* Cs2NaInBr4 (space group P2/m): LDA (remark: doubtful: it includes the strain energy of another functional's geometry) formation enthalpy -1.60 eV per atom
* Al2InScN4 (space group C2/m): PET-OMat-S (machine-learned potential) formation enthalpy -0.95 eV per atom
* AgPtRu2 (space group Pmmm): r²SCAN (remark: doubtful: it includes the strain energy of another functional's geometry) formation enthalpy 0.41 eV per atom
* Mg3Sr3CaBa5 (space group Cmm2): GGA-PBEsol formation enthalpy -0.03 eV per atom
* SnCu2Ni2 (space group I4mm): MACE-MPA-0 (machine-learned potential) formation enthalpy 0.05 eV per atom
* Nb5Zn (space group P-62m): rVV10 (remark: doubtful: it includes the strain energy of another functional's geometry) formation enthalpy 0.24 eV per atom
* sodium hexafluorostannate(IV) (space group P-31m): r2SCAN+D3(BJ)-ATM formation enthalpy -2.96 eV per atom
* AuMgSr2 (space group Amm2): MS-B86bl (remark: doubtful: it includes the strain energy of another functional's geometry) formation enthalpy -0.40 eV per atom
* MoWTiTa (space group F-43m): LDA formation enthalpy -0.09 eV per atom
* antiperovskite copper palladium nitride: OFR2 formation enthalpy 0.03 eV per atom
* Cd3PbSeS3 (space group Cm): r²SCAN formation enthalpy -0.70 eV per atom
* Sb3AlNAs3 (space group Cm): optB88-vdW (remark: doubtful: it includes the strain energy of another functional's geometry) formation enthalpy 0.10 eV per atom
* Pb4SnGe5 (space group R3m): r2SCAN+rVV10 (remark: doubtful: it includes the strain energy of another functional's geometry) formation enthalpy 0.23 eV per atom
* ZrTa2NbSi2 (space group Cm): GGA-PBEsol formation enthalpy -0.65 eV per atom
* Ag2FeSnS4 (space group Fmm2): BEEF-vdW formation enthalpy -0.31 eV per atom [lab value: Ag2FeSnS4 (I-42m): formation enthalpy = -330.2 kJ/mol, or -0.4278 eV/atom (298 K, solid-state EMF)]
* La4Ge2Br3Cl (space group Cm): r2SCAN+D3(BJ) formation enthalpy -1.90 eV per atom